Crystal; Symmetry; System; Functional; Remark; Result; observed
Pb5S2Se3; C2/m; -; r2SCAN; doubtful; directional harmonic mean hole mass ⟨1/m_h*⟩⁻¹ 0.143 m_e; -
ordered In0.5Ga0.5S0.5Se0.5; -; two-dimensional (2D) nanosheet; PBE; doubtful; ionization potential 5.86 eV; -
Ba2TiSnO6; Pmm2, orthorhombic; uniaxial strain ε = +1.6% along [001]; TASK; -; theoretical minimum direct energy gap 3.732 eV; -
fcc Nb; -; -; GFN1-xTB (tight binding); -; V/N 19.1 Å³/atom; Nb (Im-3m): volume 18.56 Å³/atom (diffraction)
ordered Hf0.5Zr0.5MoO4; C222, orthorhombic; -; PBEsol; -; net magnetization 0.29 μB/atom; -
FePt2Pd; Pmmm, orthorhombic; -; PET-OMat-S (machine-learned potential); -; lowest zone-center optical phonon frequency (negative if imaginary) 87.78 cm^-1; -
ordered Ga0.5In0.5N; R-3m, rhombohedral; -3.6% (0001) biaxial strain; GFN1-xTB (tight binding); -; V/N 12.1 Å³/atom; -
Ge6SiO8; P63mc; -; r2SCAN; -; theoretical minimum direct energy gap 3.110 eV; -
Na3SbTe4; Pm-3m, cubic; at the lattice parameters of Ag3SbTe4; rSCAN; doubtful; near-Fermi-level density of states (DOS, window half-width ≈ 0.2 eV) 0.656 states/eV per atom; -
SnO; F-43m, cubic; -; PBE; doubtful: it includes the strain energy of another functional's geometry; total-energy difference E − E_Cmc21 338.0 meV/atom; -
B2NP; R3m; -; SevenNet-0 (machine-learned potential); -; "modulus of rigidity (Hill average) 77.67 GPa; E_Hill 211.1 GPa; stiffness matrix element C11 378.8 GPa; stiffness matrix element C12 298.4 GPa; stiffness matrix element C13 96.74 GPa; stiffness matrix element C33 504.2 GPa"; -
In2Hf2O7; C2/m, monoclinic; -; MACE-MPA-0 (machine-learned potential); -; V/N 15.6 Å³/atom; -
spinel Sn3N4; Fd-3m, cubic; at 3 gigapascals; GLLB-SC; -; theoretical minimum direct energy gap 1.613 eV; Sn3N4 (γ, spinel, Fd-3m) at ambient pressure: band gap 1.55 eV
rocksalt BN; -; -; MACE-MPA-0 (machine-learned potential); -; E_form 0.48 eV atom⁻¹; BN (phase not stated): formation enthalpy -59.97 kcal/mol (298 K, crystalline, fluorine bomb calorimetry)
SmLaRh2Pt2; Imm2, orthorhombic; -; PBEsol; -; "near-Fermi-level density of states (DOS, window half-width ≈ 0.2 eV) 2.082 states/eV per atom; DOS spin polarization near E_F 75.09 %; largest atomic spin magnetic moment 5.398 Bohr magnetons"; -
Na6CS; P-6m2, hexagonal; -; PBE; -; near-Fermi-level density of states (DOS, window half-width ≈ 0.2 eV) 0.223 states/eV per atom; -